Calculated properties

Formula & Symmetry & Functional & Result & lab value \\
\hline
Ni₂CoO₄ spinel & Fd3̄m & r2SCAN & largest site-resolved magnetic moment 2.69 μB; saturation magnetisation μ_0M_s 0.17 T; modulus of the electron spin polarization P(EF) 100 %; magnetic energy difference ΔE = E_other − EFM (lowest-energy other order) -207 meV per magnetic atom & - \\
SrAlSbTe₄ & Pnma & r2SCAN & net magnetization 0.00 Bohr magnetons per atom & - \\
NbW₂B₆ & P6/mmm & r2SCAN & calculated bandgap 0.00 eV & - \\
LiSrP & P-6m2 & HSE06 & net magnetization 0.00 Bohr magnetons per atom & - \\
BaCaVO₄ & P4/nmm & r2SCAN+U & largest site-resolved magnetic moment 0.75 μB; saturation magnetisation μ_0M_s 0.00 T; magnetic energy difference ΔE = E_other − EFM (lowest-energy other order) -61 meV per magnetic atom & - \\
β-bismuth ferrite & - & HSE06 & V/N 11.9 A^3/atom & BiFeO3 (R3c): volume = 12.36 Å³/atom (296 K, diffraction) \\
Eu₄As₂O & I4/mmm & r2SCAN+U, with Eu²⁺ and U = 5 eV & band gap calculated using r²SCAN+U with explicit 4f electrons 0.00 eV & - \\
LiPuPt & P6₃/mmc & PBE & V/N 19.3 A^3/atom & - \\
hexagonal Na3P & P63/mmc & r2SCAN+rVV10 & V/N 22.7 A^3/atom & volume = 23.32 Å³/atom (165 K, diffraction) \\
Ra₄Ba₂Au₃As₃ & P3̄m1 & r2SCAN+rVV10 & bulk modulus 39 GPa & - \\
NaMgMnH₆ & F4̄3m & r2SCAN & V/N 8.6 A^3/atom & - \\
Cs₂PdI₃Br₃ & P4/mmm & r2SCAN & net magnetization 0.00 Bohr magnetons per atom & - \\
TaBS & Cmcm & r2SCAN+rVV10 & V/N 13.6 A^3/atom & - \\
Na₂FeIO₆ & P2₁/c & HSE06 & V/N 10.9 A^3/atom & - \\
BaSO4 & I41/amd & r2SCAN & calculated minimum direct energy gap 6.13 eV & - \\
LuAgF₄ & P1̄ & HSE06 & V/N 12.8 A^3/atom & - \\